Calculated properties

cubic perovskite yttrium orthoaluminate by SevenNet-0+D3(BJ) (machine-learned potential) → atomic volume 10.1 Å³/atom [experiment: YAlO3 (P63/mmc): volume = 12.34 Å³/atom (diffraction)]
zinc-blende indium arsenide [F-43m], +0.75% biaxial strain in the (110) plane by SevenNet-l3i5 (machine-learned potential) → atomic volume 29.9 Å³/atom [experiment: unstrained InAs (F-43m): volume = 27.79 Å³/atom (diffraction)]
Ag3Sb [Pm-3m], at 20 GPa by PET-OMat-S (machine-learned potential) → atomic volume 16.7 Å³/atom [experiment: Ag3Sb (Pmm2) at ambient pressure: volume = 18.93 Å³/atom (diffraction)]
platinum disulfide (PtS2) [P-3m1] by vdW-DF-cx → atomic volume 17.3 Å³/atom [experiment: volume = 18.26 Å³/atom (diffraction)]
Ir2PtCuAl8 [C222], +1.2% uniaxial strain along [001] by DFT (PBEsol) → atomic volume 15.6 Å³/atom
SnGeSi4N8 [Pm], -1.2% uniaxial strain along [100] by PET-OMAD-S (machine-learned potential) → atomic volume 11.6 Å³/atom
Tb5CoBi3 [P63/mcm] by DFT (PBE) → atomic volume 27.3 Å³/atom
BaPO3 [P21/c], -1.5% uniaxial strain along [100] by DFT (PBE) → atomic volume 17.9 Å³/atom
BaSrHf2O6 [P4/mmm], +1% uniaxial strain along [110] by RPBE → atomic volume 14.9 Å³/atom
RhCu5Al2 [R-3m] by BLYP → atomic volume 13.5 Å³/atom
MgScTe2I [I-4m2] by DFT-LDA → atomic volume 32.5 Å³/atom
PbCoF4 [I4/mcm] by PBE+U → atomic volume 15.5 Å³/atom
CsPt2Te3 [R-3m] by PET-OMat-S+D3(BJ) (machine-learned potential) → atomic volume 32.1 Å³/atom
tungsten sulfoselenide (WSeS) [P-3m1] by rev-vdW-DF2 → atomic volume 19.4 Å³/atom
BiSb3Se2Te4 [R3m], -1.5% biaxial strain in the (0001) plane by DFT-LDA → atomic volume 29.5 Å³/atom
B20 cobalt monosilicide [P213], +1.5% biaxial strain in the (001) plane by DFT (PBE) → atomic volume 11.1 Å³/atom
Sr2BiNbO6 [Pmm2] by DFT (PBEsol) → atomic volume 16.6 Å³/atom
WMoS2Se2 [Pm], -1.5% biaxial strain in the (001) plane by r2SCAN+D3(BJ) → atomic volume 18.7 Å³/atom
β-germanium nitride, -0.8% uniaxial strain along [0001] by DFT (PBE) → atomic volume 12.7 Å³/atom
MgCdTe2 [R3m], -3% biaxial strain in the (0001) plane by DFT (PBEsol) → atomic volume 32.6 Å³/atom
Sn2Si5Ge7 [Imm2], Imm2 order with 29% unlike pairs by GFN1-xTB (tight binding) → atomic volume 24.4 Å³/atom
WMo5 [P2/m] by EAM (force field) → atomic volume 15.7 Å³/atom
GeSb2S4 [R3m] by r2SCAN+rVV10 → atomic volume 23.3 Å³/atom
RuNiGe2 [P4/mmm], -1.5% biaxial strain in the (001) plane by DFT (PBE) → atomic volume 13.4 Å³/atom